Simulation summary

When tetragonal Mn4RuSiB2 (No. 140) is calculated with r²SCAN, the elastic shear modulus is 123 GPa and the E-modulus is 294 GPa.
We ran r2SCAN+rVV10 on orthorhombic silver sulfide (AgS) (No. 61) and found that its ρ is 5.89 g cm⁻³, its energy above the convex hull of competing phases is 54 meV/atom and its cohesive energy (E_coh) is 3.17 eV/atom.
When Nb2AgC (P-3m1) is calculated with r²SCAN, the ΔHf is -0.33 eV/atom.
We ran PBEsol on MgCu2-type ZrFe2 and found that its elastic shear modulus is 74 GPa and its E-modulus is 195 GPa. Measurements on it find a shear modulus of 75.6 GPa (C15 Laves, polycrystal, corrected for porosity, ultrasonic pulse-echo) and a Young's modulus of 186 GPa (polycrystal, sound velocities).
When La4Si4O13 (P-1) is calculated with r²SCAN, the ρ is 5.06 g cm⁻³, the energy above the convex hull of competing phases is 47 meV/atom and the cohesive energy (E_coh) is 6.78 eV/atom.
We ran r²SCAN on monoclinic rhodium tin chloride (RhSnCl5) (No. 4) and found that its magnetic moment per atom is 0.00 μB per atom.
We ran G0W0 from r2SCAN on tetragonal ordered Cs0.75K0.25Au (No. 123) (start: r²SCAN) and found that its minimum direct band gap Eg (G0W0 on r2SCAN) is 2.37 eV and its smallest vertical gap minus band gap by single-shot GW on r2SCAN orbitals is 0.86 eV.
We ran G0W0 from r2SCAN on trigonal barium bismuth vanadium oxide (BaBi2V4O16) (No. 147) and found that its calculated QP gap at the G0W0 level is 3.25 eV.
We ran r2SCAN+D4 on the (31-1) surface of As3Se4 (C2/m) (remark: perhaps lowered by a distortion) and found that its surface formation energy is 0.12 J/m2.
We ran r²SCAN on trigonal thorium osmium phosphide (ThOs2P2) (No. 154) and found that its ΔHf is -0.92 eV/atom.
When F on O's site in Bi2O3 (Fd-3m) is calculated with r2SCAN+rVV10, against HSE06's band edges, the EC − ED of the dopant is 0.97 eV, the acceptor energy level EA measured from the top of the valence band is 2.82 eV and the distance of the deepest charge transition level from the closer band edge is 0.97 eV.
When hexagonal potassium magnesium oxide (K6MgO4) (No. 186) (start: r²SCAN) is calculated with G0W0 from r2SCAN, the minimum direct band gap Eg (G0W0 on r2SCAN) is 4.00 eV and the smallest vertical gap minus band gap by single-shot GW on r2SCAN orbitals is 0.00 eV.